Computed values

We ran HSE06 on InCu3Se2 [C2/m] (remark: doubtful: it includes the strain energy of another functional's geometry) and found that its energy of formation is -0.25 eV/atom.
When Mn2YO6 [P-31m] is calculated with PBEsol, the energy of formation is -2.25 eV/atom.
We ran HSE06+D3(BJ) on Nb2TiHfSe2Te6 [P1] (remark: doubtful: it includes the strain energy of another functional's geometry) and found that its energy of formation is -0.75 eV/atom.
When CBr2Te4 [Pna21] is calculated with HSE06 (remark: doubtful: it includes the strain energy of another functional's geometry), the energy of formation is 0.18 eV/atom.
We ran PBEsol on Al4Ga2P3As3 [P3m1] and found that its energy of formation is -0.43 eV/atom.
We ran mBEEF on scandium antimonide [Pm-3m] and found that its energy of formation is -0.67 eV/atom. Experiment gives ScSb (Fm-3m) a formation enthalpy of -224 kJ/mol (298 K, direct synthesis calorimetry).
When Zn2SnCdTe4 [Ama2] is calculated with OFR2 (remark: doubtful: it includes the strain energy of another functional's geometry), the energy of formation is -0.30 eV/atom.
We ran LDA on RbB3S5 [P1] (remark: doubtful: it includes the strain energy of another functional's geometry) and found that its energy of formation is -0.71 eV/atom.
When BiAlSe [Pnma] is calculated with PBEsol, the energy of formation is -0.41 eV/atom.
When MoCr4 [R-3m] is calculated with r2SCAN (remark: doubtful: the reference from which the result counts may be unsound), the energy of formation is 0.27 eV/atom.
When ZrHfN2 [P-6m2] (initial space group P3m1) is calculated with PET-MAD-S 1.6 (machine-learned potential), the energy of formation is -1.95 eV/atom.
We ran PBEsol on ZnBeSiGeAs4 [C2] (C2-type ordering) and found that its energy of formation is -0.15 eV/atom.
When Al3Ga3As4Sb2 [P3m1] is calculated with PBEsol, the energy of formation is -0.23 eV/atom.
We ran r2SCAN on AlAsS2 [P2/c] and found that its energy of formation is -0.63 eV/atom.
When InNi2Gd2 [P4/mbm] is calculated with HSE06, the energy of formation is -0.47 eV/atom.
We ran vdW-DF on Al2Cu2NiPtTa2 [P-4m2] and found that its energy of formation is -0.33 eV/atom.
When PbRhS [P21/c] is calculated with r2SCAN, the energy of formation is -0.48 eV/atom.
When Al2PAs [P1] is calculated with optB86b-vdW (remark: doubtful: it includes the strain energy of another functional's geometry), the energy of formation is -0.57 eV/atom.
When cupric sulfide [C2/m] is calculated with PBEsol, the energy of formation is -0.16 eV/atom. In experiments on CuS (hexagonal, P63/mmc), the formation enthalpy is -53 kJ/mol.
When Sc3SbSTe5 [R3m] is calculated with r2SCAN+D3(BJ), the energy of formation is -1.19 eV/atom.
When TaZrC2 [C2/m] is calculated with PET-MAD-S 1.6 (machine-learned potential), the energy of formation is -0.91 eV/atom.
We ran PBEsol on VMg2PN4 [Fmm2] and found that its energy of formation is -0.81 eV/atom.
When Ni8SbP2 [C2/m] is calculated with optPBE-vdW, the energy of formation is -0.30 eV/atom.
When CoZr2N2 [I4/mmm] is calculated with MACE-MPA-0 (machine-learned potential), the energy of formation is -1.36 eV/atom.